Computed values

BEEF-vdW run on GaInFe₆B (P6̄, No. 174), spin-restricted finished: density of states within about 0.2 eV of the Fermi level = 2.130 states/eV per atom, energy relative to the ferromagnetic start = 475.0 meV per Fe atom
hybrid DFT (HSE06) run on Pd₂ScSb (Fm3̄m, No. 225) finished: density of states within about 0.2 eV of the Fermi level = 0.202 states/eV per atom, mean Fermi velocity = 5.808 10⁵ m/s
hybrid DFT (HSE06) run on SrPdSn3 (I4mm) finished: density of states within about 0.2 eV of the Fermi level = 0.268 states/eV per atom, shear modulus (Hill average) = 23.00 GPa, Young's modulus (Hill average) = 61.52 GPa, elastic constant C11 = 89.61 GPa, elastic constant C12 = 44.30 GPa, elastic constant C13 = 53.48 GPa
hybrid DFT (HSE06) run on Co₅WNb₂ (Imm2, No. 44), in the Nb₂WMo₅ lattice finished: density of states within about 0.2 eV of the Fermi level = 0.560 states/eV per atom, spin polarisation near the Fermi level = -2.43 %, largest spin moment on one atom = 2.375 μB
AM05 run on BiInHf₆ (Pm3̄, No. 200), in the Ti₆InBi lattice finished: density of states within about 0.2 eV of the Fermi level = 1.029 states/eV per atom
DFT (r2SCAN) run on Ga4NAs2Sb (R3m), on the lattice of In4NAs2Sb finished: density of states within about 0.2 eV of the Fermi level = 0.121 states/eV per atom
LAK run on Sc₂SbSe (R3̄m, No. 166) finished: density of states within about 0.2 eV of the Fermi level = 0.465 states/eV per atom, mean Fermi velocity = 5.149 10⁵ m/s
r²SCAN+SOC run on rock-salt GaAs finished: density of states within about 0.2 eV of the Fermi level = 0.499 states/eV per atom, mean Fermi velocity = 9.261 10⁵ m/s
optPBE-vdW run on MnP-type PdGe, external pressure of 5 GPa finished: density of states within about 0.2 eV of the Fermi level = 0.255 states/eV per atom
DFT-PBEsol run on NiFe₇ (Pmmm, No. 47), biaxial ε∥ = -2%, (100) plane finished: density of states within about 0.2 eV of the Fermi level = 1.229 states/eV per atom, spin polarisation near the Fermi level = -6.82 %, largest spin moment on one atom = 2.500 μB, mean in-plane stress, positive in tension = -3.259 GPa
OFR2 run on Ru₅V (Cmmm, No. 65) finished: density of states within about 0.2 eV of the Fermi level = 1.085 states/eV per atom
DFT (LDA) run on PtV₃B₄ (Pmmm, No. 47) finished: density of states within about 0.2 eV of the Fermi level = 0.819 states/eV per atom
OFR2 run on Ni (Fm-3m), -1.5% uniaxial strain along [111] finished: density of states within about 0.2 eV of the Fermi level = 1.467 states/eV per atom, mean Fermi velocity = 3.050 10⁵ m/s, spin polarisation near the Fermi level = -78.23 %, largest spin moment on one atom = 0.671 μB, energy relative to the unstrained cell = 2.683 meV/atom, uniaxial stress, positive in tension = -5.567 GPa; vs measured: unstrained Ni (Fm-3m): ordered moment = 0.6 μB (for Ni, reduced to saturation at 0 K)
rev-vdW-DF2 run on Ru₃V₅ (P4/mmm, No. 123), biaxially strained by +2.25% in the (001) plane, cell otherwise fixed finished: density of states within about 0.2 eV of the Fermi level = 1.177 states/eV per atom
DFT (r2SCAN) run on Hf₅Si₂N₃ (R3̄m, No. 166), in the Hf₅Al₂N₃ lattice finished: density of states within about 0.2 eV of the Fermi level = 0.302 states/eV per atom
GAM run on GaZn₃Sr (I4mm, No. 107) finished: density of states within about 0.2 eV of the Fermi level = 0.494 states/eV per atom
DFT-PBEsol run on Fe₇Ta (Fm3̄m, No. 225), in the TaPd₇ lattice finished: density of states within about 0.2 eV of the Fermi level = 1.271 states/eV per atom, spin polarisation near the Fermi level = -86.61 %, largest spin moment on one atom = 2.967 μB
r²SCAN+rVV10 run on Ta₄C₃ (R3̄m, No. 166), in the Hf₄C₃ lattice finished: density of states within about 0.2 eV of the Fermi level = 0.269 states/eV per atom
optPBE-vdW run on ZnCr₄Mo (F4̄3m, No. 216) finished: density of states within about 0.2 eV of the Fermi level = 0.465 states/eV per atom
DFT (LDA) run on rock-salt NbC (Fm3̄m, No. 225) finished: density of states within about 0.2 eV of the Fermi level = 0.370 states/eV per atom, mean Fermi velocity = 7.998 10⁵ m/s
DFT (r2SCAN) run on Co₂PtAl₅ (I4/mmm, No. 139) finished: density of states within about 0.2 eV of the Fermi level = 0.476 states/eV per atom, shear modulus (Hill average) = 63.42 GPa, Young's modulus (Hill average) = 168.4 GPa, elastic constant C11 = 282.6 GPa, elastic constant C12 = 87.75 GPa, elastic constant C13 = 148.1 GPa
DFT-PBEsol run on TiGe₂ (I4/mmm, No. 139) finished: density of states within about 0.2 eV of the Fermi level = 0.913 states/eV per atom, mean Fermi velocity = 4.265 10⁵ m/s
hybrid DFT (HSE06) run on Zn₄FeSc₂Ge₂ (I4/mmm, No. 139) finished: density of states within about 0.2 eV of the Fermi level = 0.315 states/eV per atom, spin polarisation near the Fermi level = -22.91 %, largest spin moment on one atom = 2.916 μB
DFT-PBEsol run on ordered LaCuAl₀.₅In₀.₅Ga₂ (Pmm2, No. 25) finished: density of states within about 0.2 eV of the Fermi level = 0.278 states/eV per atom, shear modulus (Hill average) = 49.79 GPa, Young's modulus (Hill average) = 125.2 GPa, Poisson's ratio (Hill average) = 0.258, longitudinal speed of sound in a polycrystal = 4.644 km/s, transverse speed of sound in a polycrystal = 2.654 km/s